compound, space group, case, functional, remark, result, measured
Mn3Fe3Pt2Ni2, "P4mm, #99", 3 GPa, r2SCAN, -, computed band gap 0.00 eV, -
FeAu3C6N6, "P-31m, #162", -, r2SCAN, -, density of states within about 0.4 eV of the Fermi level 0.394 states/eV per atom; spin polarisation near the Fermi level -37.39 %; largest spin moment on one atom 0.339 μB, -
Sc5CoGa4, "P4/mmm, #123", "-3% biaxial strain in (001), no Poisson relaxation", PBEsol+SOC, -, magnetic moment 0.05 μB/atom, -
Cr3Ge, "Pm-3n, #223", uniaxial strain ∥ [111]: +0.5%, r2SCAN, -, volume 11.7 Å³/atom, -
Si2C3, "Imma, #74", ε_biax = +1.6% in the (010) plane, HSE06+D3(BJ), -, computed band gap 0.00 eV, -
CaAgCl4, "I4/mcm, #140", -, r2SCAN, -, density of states within about 0.4 eV of the Fermi level 0.367 states/eV per atom, -
As3N5, "C2/c, #15", 20 GPa, PBEsol, -, volume 11.2 Å³/atom, -
CuMoO4-III, -, ε_biax = -2% in the (001) plane, r2SCAN, -, longest distance from Cu to its first shell of neighbours 2.006 Å; strain normal to the (001) plane 2.043 %, -
NbRu2Ag, "P4/mmm, #123", -, RPA@r2SCAN, -, formation energy 0.11 eV/atom, -
Ca2OsBiO6, "R-3, #148", -, mBJ, -, largest spin moment on one atom 2.391 μB; median energy of the optical transitions 6.126 eV, -
CoNi2Ga, "P4/mmm, #123", -, PBEsol, -, volume 11.0 Å³/atom, -
Sc4C2SbAs, "P-6m2, #187", -, r2SCAN, -, density of states within about 0.2 eV of the Fermi level 0.271 states/eV per atom, -
PbHg2ZnTe4, "P-4m2, #115", -, PET-MAD-S 1.6+D3(BJ) (machine-learned potential), without LO-TO splitting, highest zone-center phonon 174 cm-1, -
BaSbAsO6, "P-31m, #162", -, LDA, -, electron effective mass 0.53 m_e, -
La5ZnPb3, P63/mcm, +0.8% biaxial strain in the (0001) plane, HSE06, -, density of states within about 0.4 eV of the Fermi level 0.836 states/eV per atom, -
AgCoCu2Al6, "P3m1, #156", -, LDA, -, density of states within about 0.2 eV of the Fermi level 0.202 states/eV per atom, -
TiNiPtAl, F-43m, -, PBEsol+DMFT, -, largest lasting moment of a d shell in the paramagnet 0.153 μB; largest instantaneous moment of a d shell 1.573 μB; mass enhancement of the quasiparticles 1.302, -
BaAl2B2O7, Cmcm, -, r2SCAN, -, volume 11.9 Å³/atom, -
TiFe2Cd, "P4/mmm, #123", -, HSE06, doubtful, magnetic moment 0.93 μB/atom, -
Y2GeBr2, "P-3m1, #164", -, LDA, -, volume 26.9 Å³/atom, -
Zr3TiSb4, "P-6m2, #187", "P-6m2 site ordering, fraction of unlike pairs = 50%", r2SCAN+SOC, doubtful: it includes the strain energy of another functional's geometry, energy relative to the P3m1 order -0.016 meV/atom, -
thiourea (CH4N2S), Pnma, at 8 GPa, SG4, -, computed band gap 2.81 eV, -
TiNi5, "C2/m, #12", -, PET-OMat-S (machine-learned potential), -, volume 11.4 Å³/atom, -
In3B2As4Sb, "Cm, #8", -, PET-MAD-S 1.6 (machine-learned potential), -, lowest optical phonon at the zone centre (negative if imaginary) 47.54 cm⁻¹, -
Pt4Cu3, "R3, #146", -, HSE12s, -, density of states within about 0.2 eV of the Fermi level 0.430 states/eV per atom, -
HfZr2PtS8, "P2/m, #10", -, rev-vdW-DF2, -, hole mass (harmonic mean over directions) 0.911 m_e, -
NiPtF6, "R-3, #148", -, PBEsol, -, largest spin moment on one atom 1.630 μB, -
Ni2Ge3Si, "Aem2, #39", 1.5 GPa, r2SCAN, -, computed band gap 0.00 eV, -
Mg2Al2S2Se3, "P-3m1, #164", -, PBEsol+D3, doubtful: it includes the strain energy of another functional's geometry, formation energy -1.17 eV/atom, -
Sr2FeCuO4, "C2/m, #12", 4.5 GPa, r2SCAN, -, lattice constant a 15.64 Å; lattice constant b 3.492 Å; lattice constant c 8.269 Å; density 5.276 g/cm³; mean distance to the nearest neighbour 1.977 Å, -
Mn2Pt10AsP, "I4/mmm, #139", FM state, r2SCAN, -, volume 15.5 Å³/atom, -
LiVO3, "R-3, #148", -, r2SCANh, -, computed smallest direct gap 3.892 eV; median energy of the optical transitions 7.091 eV, "LiVO3 (C2/c): band gap = 3.1 eV (powder, 295 K, diffuse reflectance)"